First-principles data

LiBaP (P63/mmc, hexagonal), T/K = 600 / r²SCAN+rVV10 / lattice contribution to the thermal conductivity parallel to a 1.7 W/(m·K) / lattice thermal conductivity κl in the b direction 1.7 W/(m·K) / κ_lat (c axis) 1.5 W/(m·K)
Ag6ZnF8 (R-3, rhombohedral) / r²SCAN / average phonon frequency of the Ag atoms 85 cm-1 / average phonon frequency of the Zn atoms 189 cm-1 / average phonon frequency of the F atoms 223 cm-1
NiTe6O13 (R-3, rhombohedral), T/K = 600 / r²SCAN+U / lattice contribution to the thermal conductivity parallel to a 1.3 W/(m·K) / lattice thermal conductivity κl in the b direction 1.3 W/(m·K) / κ_lat (c axis) 1.1 W/(m·K)
AsSBr (P21/c, monoclinic) / r²SCAN+rVV10 / one-dimensional rms displacement of As atoms at 298 K 0.141 Å / one-dimensional rms displacement of S atoms at 298 K 0.145 Å / one-dimensional rms displacement of Br atoms at 298 K 0.158 Å
MnGaRhO6 (P42nm, tetragonal) / r²SCAN+U / nearest-neighbour bond length d(Mn–O) 1.89 Å / nearest-neighbour bond length d(Rh–O) 1.93 Å / nearest-neighbour bond length d(Ga–O) 1.95 Å
PbTa2V2O11 (R-3m), electrons / r²SCAN+SOC / (S²σ/τ)_max at T = 300 K 11 ×10¹⁰ W/(m K² s) / (S²σ/τ)_max at T = 600 K 24 ×10¹⁰ W/(m K² s) / (S²σ/τ)_max at T = 900 K 32 ×10¹⁰ W/(m K² s)
CdIn4Sb4Se (R3m, rhombohedral) / HSE06+SOC / intrinsic Seebeck coefficient along the a axis at 300 K -69 μV K⁻¹ / intrinsic Seebeck coefficient along the a axis at 600 K -51 μV K⁻¹ / intrinsic Seebeck coefficient along the a axis at 900 K -52 μV K⁻¹
CrOCl (Pmmn, orthorhombic) / r²SCAN+U+rVV10 and HSE06 / static εr 7
Ca2MnTiO6 (I4/m, tetragonal) / HSE06 / electronic contribution to the dielectric constant 5.71 / RI 2.39 / birefringence 0.012 / reflectance in the transparent region below the gap 0.168 / electronic polarizability volume 15.7 Å³ per formula unit
AgCrP2S6 (P2/c, monoclinic) / r²SCAN+rVV10 / slope of ω(P) for the highest-energy phonon 3.0 cm-1/GPa / mode Grüneisen parameter γ(ω_max) 0.12 / minimum mode Grüneisen parameter for frequencies at or above 50 cm-1 -0.05 / bulk modulus 26 GPa
BaPr2CoS5 (I4/mcm), at 600 K / r²SCAN / lattice contribution to the thermal conductivity parallel to a 0.85 W/(m·K) / lattice thermal conductivity κl in the b direction 0.85 W/(m·K) / κ_lat (c axis) 0.85 W/(m·K)
Mn6Ni16Si7 (Fm-3m, cubic) / r²SCAN / maximum phonon frequency 478 cm-1 / average phonon frequency 230 cm-1 / Debye temperature θD from the average phonon frequency 442 K / largest phonon band gap 51 cm-1 / ZPE 42.8 meV per atom / cv at 298 K 0.440 kJ/(kg K)
BaSb2O6 (P-31m, trigonal) / r²SCAN / one-dimensional rms displacement of Ba atoms at 298 K 0.095 Å / one-dimensional rms displacement of Sb atoms at 298 K 0.069 Å / one-dimensional rms displacement of O atoms at 298 K 0.092 Å
CaBi2O4 (C2/m), electrons / r²SCAN+SOC / S (300 K, doping 1e+18 cm⁻³) -430 μV K⁻¹ / S (300 K, doping 1e+19 cm⁻³) -237 μV K⁻¹ / S (300 K, doping 1e+20 cm⁻³) -82 μV K⁻¹
Na6WO6 (R-3, rhombohedral), T/K = 600 / r²SCAN / lattice thermal conductivity κL 1.9 W/(m·K) / κ_lat without phonon-isotope scattering 1.9 W/(m·K) / lattice thermal conductivity at a grain size of 100 nm 1.7 W/(m·K) / lattice thermal diffusivity 0.63 mm²/s / CV 3.06 MJ/(m³ K) / heat-capacity-weighted anharmonic linewidth (% of frequency) 6.6
Rb2NaCo(CN)6 (P21/c) / r²SCAN / averaged Rb self-IFC 23 N/m / averaged Na self-IFC 45 N/m / averaged Co self-IFC 597 N/m / averaged C self-IFC 741 N/m / averaged N self-IFC 624 N/m
LaY15O24 (C2, monoclinic) / r²SCAN (remark: signs depend on the cell's orientation) / piezoelectric stress coefficient e34 0.02 C/m² / piezoelectric stress coefficient e36 0.00 C/m²
SrPd2P2 (I4/mmm, tetragonal) / r²SCAN / sum of the elastic compliance constants s11 and s12 at 0 K 6.04 1/TPa / compliance coefficient S13 (0 K) -2.62 1/TPa / compliance coefficient S33 (0 K) 7.60 1/TPa
In2Te2Se (Cc, monoclinic), p-type carriers / r²SCAN+SOC / S (300 K, doping 1e+18 cm⁻³) 428 μV K⁻¹ / S (300 K, doping 1e+19 cm⁻³) 243 μV K⁻¹ / S (300 K, doping 1e+20 cm⁻³) 116 μV K⁻¹ / S (300 K, doping 1e+21 cm⁻³) 39 μV K⁻¹
LiGeBO4 (I-4, tetragonal), T/K = 600 / r²SCAN / phonon frequency below which 50% of the heat is carried 87 cm-1 / phonon frequency below which 90% of the heat is carried 185 cm-1
ScNbIr2Sb2 (Pmn21), electrons / HSE06+SOC / maximum power factor divided by relaxation time at 300 K with a Seebeck coefficient magnitude of at least 100 μV/K 6.5 ×10¹⁰ W/(m K² s)
NiP2O6 (C2/c, monoclinic) / r²SCAN+U and HSE06 / static εr 6
Dy2O2S (P-3m1), at 300 K / r²SCAN / phonon frequency at 50% of cumulative κ_lat (grain size 100 nm) 92 cm-1 / phonon frequency at 90% of cumulative κ_lat (grain size 100 nm) 184 cm-1
ε-VO(PO4) (Cc) / r²SCAN / energy above hull (E_hull) 0.0 meV per atom / atomization energy per atom 5.61 eV atom⁻¹ / calculated density 3.29 g cm⁻³
YNiSi (Pnma), at 600 K / r²SCAN / median mean free path (MFP) of heat-conducting phonons 17 nm / median velocity of the phonons responsible for heat conduction 3.3 km s⁻¹ / median phonon lifetime (heat-carrying modes) 4.1 ps
MnPtTeO6 (P-31c, trigonal) / r²SCAN+U / nearest-neighbour bond length d(Te–O) 1.95 Å / nearest-neighbour bond length d(Pt–O) 2.01 Å / nearest-neighbour bond length d(Mn–O) 2.21 Å
ZrTiAs (I4/mmm, tetragonal) / r²SCAN / plasma energy ħω_p along a 4.1 eV / ħω_p,c 2.0 eV
IrSiTe (P21/c, monoclinic) / HSE06+SOC / intrinsic Seebeck coefficient along the direction of highest electrical conductivity at 900 K 572 μV K⁻¹ / thermopower S at 900 K (undoped, direction of second-highest electrical conductivity) 314 μV K⁻¹ / intrinsic S at T = 900 K along the principal axis with the smallest σ -139 μV K⁻¹
Na4TeO5 (P-1, triclinic), conduction electrons / r²SCAN+SOC / S (300 K, doping 1e+18 cm⁻³) -394 μV K⁻¹ / S (300 K, doping 1e+19 cm⁻³) -205 μV K⁻¹ / S (300 K, doping 1e+20 cm⁻³) -65 μV K⁻¹
BaMgO2 (Cmcm, orthorhombic) / r²SCAN / one-dimensional rms displacement of Ba atoms at 298 K 0.088 Å / one-dimensional rms displacement of Mg atoms at 298 K 0.076 Å / one-dimensional rms displacement of O atoms at 298 K 0.096 Å
BaAu2Se2 (I41/amd), electrons / r²SCAN+SOC / S (600 K, doping 1e+18 cm⁻³) -542 μV K⁻¹ / S (600 K, doping 1e+19 cm⁻³) -345 μV K⁻¹ / S (600 K, doping 1e+20 cm⁻³) -160 μV K⁻¹ / S (600 K, doping 1e+21 cm⁻³) -47 μV K⁻¹
M'-YTaO4 (P2/c) / r²SCAN / mean linear CTE at 300 K 8.3 ×10⁻⁶ K⁻¹ / mean CLTE, 300 K to 1000 K 9.5 ×10⁻⁶ K⁻¹ / full-QHA average linear expansion coefficient α at 300 K 8.9 ×10⁻⁶ K⁻¹ / mean Gruneisen coefficient γ(300 K) 1.40 / (∂P/∂T)_V at 300 K 3.6 MPa/K / volumetric expansion from zero-point vibrations relative to the static lattice 0.66 % of volume [lab value: YTaO4 (C2/c): linear thermal expansion coefficient 10 10⁻⁶/K (polycrystal, 298 to 1673 K, push-rod dilatometry)]